First-principles data

compound & symmetry & theory & result & measured \\
\hline
NiSi2O5 & Pbcn & r2SCAN+U & calculated direct gap E$_g$^dir 4.22 eV & - \\
monoclinic Na$_3$NiAsO$_7$C & P2$_1$/m & hybrid DFT (HSE06) & calculated direct gap E$_g$^dir 5.23 eV; density ρ 3.44 g cm⁻³; energy above the lowest-energy combination of other phases -23 meV/atom & - \\
orthorhombic IrSr$_2$O$_5$ & Pnma & hybrid DFT (HSE06) & calculated direct gap E$_g$^dir 2.01 eV & - \\
monoclinic IrZrYO$_6$ & P2$_1$/c & hybrid DFT (HSE06) & calculated direct gap E$_g$^dir 1.44 eV; density ρ 7.31 g cm⁻³ & - \\
tetragonal AgAlS$_2$ (silver aluminum sulfide) & P$\bar{4}$m2 & hybrid DFT (HSE06) & calculated direct gap E$_g$^dir 2.70 eV & AgAlS2 (I-42d): band gap = 3.19 eV (the energy of the direct band-edge exciton, at 300 K, by thermoreflectance spectroscopy, on a single crystal) \\
monoclinic Bi$_9$Lu$_5$Ba$_{12}$O$_{42}$ & C2/m & r2SCANh & calculated direct gap E$_g$^dir 1.03 eV & - \\
KNa13LaTcSi4O20 & I-4 & DFT (r2SCAN) & calculated direct gap E$_g$^dir 1.00 eV & - \\
TiTa2O6(O2) & F222 & hybrid DFT (HSE06) & calculated direct gap E$_g$^dir 3.27 eV & - \\
Mn3Fe4F18 & I-43m & r2SCAN+U+rVV10 & calculated direct gap E$_g$^dir 2.86 eV & - \\
monoclinic ordered Sb$_2$Se$_{2.5}$S$_{0.5}$ & P2$_1$/m & r2SCAN+rVV10 & calculated direct gap E$_g$^dir 1.06 eV & - \\
monoclinic SnYSr$_2$N$_3$ & P2$_1$/m & DFT (r2SCAN) & calculated direct gap E$_g$^dir 0.56 eV & - \\
Be4SiP4 & P63mc & hybrid DFT (HSE06) & calculated direct gap E$_g$^dir 0.55 eV & - \\
rhombohedral MoFe$_3$O$_6$ & R$\bar{3}$ & hybrid DFT (HSE06) & calculated direct gap E$_g$^dir 0.79 eV & - \\
Cu2HgBeO5 & P1 & r2SCAN+rVV10 & calculated direct gap E$_g$^dir 0.57 eV & - \\
tetragonal ordered Cs$_{0.8}$Rb$_{0.2}$Au & P4/mmm & hybrid DFT (HSE06) & calculated direct gap E$_g$^dir 1.75 eV; calculated energy gap including spin-orbit interaction 0.94 eV & - \\
Ba2Mn2O5 & C2 & hybrid DFT (HSE06) & calculated direct gap E$_g$^dir 2.87 eV; calculated energy gap including spin-orbit interaction 2.86 eV & - \\